First-principles data

Task: estimate the HSE06 result for ilmenite cadmium metatitanate.
Answer: theoretical lowest direct bandgap 4.775 eV
As measured, CdTiO3 (R-3) has a band gap of 4.03 eV (film, 174.85 nm, UV-Vis transmission).

Task: estimate the HSE06@PBE result for monoclinic ordered SnS1.5Se0.5 (Cm) (under biaxial strain of -1.5% in the (100) plane).
Answer: theoretical lowest direct bandgap 1.826 eV

Q: What does r2SCAN give for Y3Sc4GaN8 (Pmmm) (-1% uniaxial strain along [100])?
A: The theoretical lowest direct bandgap is 0.544 eV.

Task: estimate the r2SCAN result for rock-salt LiCl (Fm-3m) (+2% biaxial strain in the (111) plane).
Answer: theoretical lowest direct bandgap 7.078 eV
Measurements on unstrained LiCl (Fm-3m) find a band gap of 9.4 eV.

Task: estimate the HSEsol result for tetragonal TiSnPb2O6 (P4mm) (under biaxial strain of -2% in the (001) plane).
Answer: theoretical lowest direct bandgap 3.289 eV

Task: estimate the TPSS result for hexagonal LuH3O3 (P6_3) (remark: doubtful: the cell may not be fully relaxed).
Answer: theoretical lowest direct bandgap 4.146 eV

Task: estimate the HSE06 result for trigonal HfGeSn3S5Se5 (P3m1).
Answer: theoretical lowest direct bandgap 1.034 eV

Q: What does r2SCAN give for trigonal LuBiO3 (P3m1)?
A: The theoretical lowest direct bandgap is 2.350 eV.

Q: What does LDA give for rhombohedral AlGa2N3 (R3)?
A: The theoretical lowest direct bandgap is 2.749 eV.
In experiments on AlGa2N3 (alloy, P63mc), the band gap is 4.09 eV (film, photoluminescence peak).

Q: What does LDA give for orthorhombic magnesium selenate (MgSeO4) (Cmcm) (under biaxial strain of +3% in the (001) plane)?
A: The theoretical lowest direct bandgap is 2.692 eV.

Q: What does HSE06@PBE give for LiNbO3-type lithium metatantalate (under biaxial strain of +2.4% in the (11-20) plane)?
A: The theoretical lowest direct bandgap is 5.553 eV.
Experiment gives unstrained LiTaO3 (R3c) a smallest direct gap of 4.9 eV (298 K).

Task: estimate the PBE result for orthorhombic CaRbBr2I (Pmma).
Answer: theoretical lowest direct bandgap 3.534 eV

Task: estimate the GW (G0W0@PBE) result for cubic dicopper selenide (Cu2Se) (Pn-3m).
Answer: theoretical lowest direct bandgap 2.263 eV
In experiments on Cu2Se (fluorite, Fm-3m), the band gap is 1.2 eV (300 K, direct, uncertain).

Q: What does GW (G0W0@PBE) give for alpha-caesium lead triiodide?
A: The theoretical lowest direct bandgap is 2.198 eV.

Task: estimate the GFN1-xTB (tight binding) result for a sheet of CuCl.
Answer: theoretical lowest direct bandgap 2.746 eV

Q: What does PBE+D3 give for Janus SnSSe (P3m1) (+3.6% uniaxial strain along [11-20])?
A: The theoretical lowest direct bandgap is 0.969 eV.

Task: estimate the LAK result for zinc-blende SiGe (F-43m).
Answer: theoretical lowest direct bandgap 2.248 eV

Task: estimate the PBE result for Sr2MgWO6 (I4/m) (at 5 GPa).
Answer: theoretical lowest direct bandgap 3.055 eV
Experimentally, Sr2MgWO6 (I4/m) at ambient pressure has an optical gap of 3.6 eV (onset of absorption, approximate).

Task: estimate the HSE06 result for In2SbI (P63mc) (+1% biaxial strain in the (0001) plane).
Answer: theoretical lowest direct bandgap 1.208 eV

Q: What does HSE06 give for a sheet of V2O5 (-1.5% uniaxial strain along a shortest lattice vector)?
A: The theoretical lowest direct bandgap is 3.975 eV.

Task: estimate the r2SCAN result for TeMoO6 (P4/mmm) (at 7.5 GPa).
Answer: theoretical lowest direct bandgap 1.342 eV

Task: estimate the SCAN result for alpha-cristobalite gallium(III) phosphate.
Answer: theoretical lowest direct bandgap 4.923 eV
Experimentally, GaPO4 (P3121) has a band gap of 7.1 eV.

Task: estimate the HSE06+D3(BJ) result for orthorhombic ordered Ge0.25Si0.75O2 (Cmmm) (-2.25% strain applied along the [010] axis).
Answer: theoretical lowest direct bandgap 5.827 eV

Task: estimate the GLLB-SC result for orthorhombic Zn2MgO3 (Cmc2_1) (Cmc21-type order, 56% pairs of dissimilar atoms).
Answer: theoretical lowest direct bandgap 3.612 eV
In experiments on Zn2MgO3 (alloy, P63mc), the band gap is 3.99 eV (film, optical transmission).

Q: What does r²SCAN+rVV10 give for trigonal TiCe2O6 (P-3m1)?
A: The theoretical lowest direct bandgap is 1.305 eV.

Q: What does SCAN give for cubic Ca4GeBr4 (P-43m)?
A: The theoretical lowest direct bandgap is 0.694 eV.

Q: What does PBEsol+D3 give for α-BeCl2 (Ibam)?
A: The theoretical lowest direct bandgap is 6.738 eV.

Task: estimate the PBE result for monoclinic AlInO3 (C2/m).
Answer: theoretical lowest direct bandgap 2.187 eV

Q: What does HSE06@PBE give for a sheet of ordered GaTe0.5Se0.5?
A: The theoretical lowest direct bandgap is 1.877 eV.

Q: What does GW (G0W0@PBE) give for CaMg2As2 (P-3m1)?
A: The theoretical lowest direct bandgap is 2.331 eV.

Task: estimate the HSE06 result for monoclinic PbCd2Li4GeS8 (Pm) (P = 0.5 GPa).
Answer: theoretical lowest direct bandgap 2.432 eV

Task: estimate the GW (G0W0@PBE) result for tetragonal GeSi5 (I-4m2) (under biaxial strain of -1.5% in the (110) plane) (remark: doubtful: the step to a band edge, which was taken from another method's bands, may not hold here).
Answer: theoretical lowest direct bandgap 0.937 eV